First-principles data

Calculations on HfVGe₂ [Imm2] with r2SCAN yield a density of 8.742 g/cm³, a mean distance to the nearest neighbour of 2.581 Å, a lattice constant a of 3.106 Å, a lattice constant b of 3.651 Å, a lattice constant c of 12.55 Å and a mean distance from the V site to its 6 nearest neighbours of 2.548 Å.

Calculations on PoTeSe4 [C2] with PET-MAD-S 1.6+D3(BJ) (machine-learned potential) yield an energy of formation of -0.02 eV per atom.

With PET-MAD-S 1.6+D3(BJ) (machine-learned potential), we obtain for Ga₇AlAs₇Bi [R3m] a shear modulus (Hill average) of 37.60 GPa, a Young's modulus (Hill average) of 93.91 GPa, an elastic constant C11 of 117.2 GPa, an elastic constant C12 of 37.65 GPa, an elastic constant C13 of 30.62 GPa and an elastic constant C33 of 128.6 GPa.

Calculations on LiAgS [F-43m] (on the lattice of LiAgSe) with r2SCAN yield a computed smallest direct gap of 0.836 eV.

Calculations on FeC₂N₂S₂ [P-1] with rVV10 yield an energy of formation of 0.06 eV per atom.

Calculations on VIr3 [Pm-3m] (at 3 GPa) with HSE06 yield a computed band gap of 0.00 eV.

Calculations on CdCP₂ [P2₁/c] (at the lattice parameters of HgCP₂) with rVV10 yield a highest zone-centre vibration of the computed cell of 1270 cm⁻¹.

With HLE17, we obtain for LiAgIn₂Se₂S₂ [C2] a computed band gap of 1.84 eV.

Calculations on strontium plumbate [C2/m] with HSE06 yield a computed band gap of 2.18 eV. In the lab, SrPbO3 (Pnma) shows a band gap of 1.76 eV (optical).

Calculations on VMoIrAu [Pmmm] with LDA yield a density of states within about 0.2 eV of the Fermi level of 0.727 states/eV per atom and a mean Fermi velocity of 3.814 10⁵ m/s.

Calculations on MgZnO₂ [P4/nmm] (3 GPa) with PBEsol (remark: without LO-TO splitting) yield a top optical phonon of 576 cm⁻¹.

With PBEsol, we obtain for LiAg2Al [Fm-3m] a resistivity at 300 K of 4.7 μΩ cm.